Simulation summary

formula  symmetry  case  theory  remark  volume per atom [Å3/atom]  measured
orthorhombic K2PtS2  Cmc2_1, orthorhombic  under an applied pressure of 1 GPa  MACE-MPA-0 (machine-learned potential)  -  24.8  K2PtS2 (Immm) at ambient pressure: volume 23.82 Å³/atom (diffraction)
orthorhombic Li3IrO4  Cmmm, orthorhombic  -  r2SCAN meta-GGA  not the ground state  9.0  -
monoclinic TaNb3PN3  Cm, monoclinic  -  PET-OMAD-S (machine-learned potential)  -  11.9  -
orthorhombic La2InGa3Al4  Amm2, orthorhombic  -  HSE06 hybrid DFT  -  21.4  -
hexagonal ZrNi2Zn3  P6/mmm, hexagonal  -  SOGGA  -  13.7  -
tetragonal V3Rh2Pt  P4/mmm, tetragonal  -  HSE06 hybrid DFT  -  13.4  -
Cu2In2Te3S  C2  -  HSE06 hybrid DFT  -  28.1  -
PbGaAlS4  P4/nbm  -  B3LYP  -  25.1  -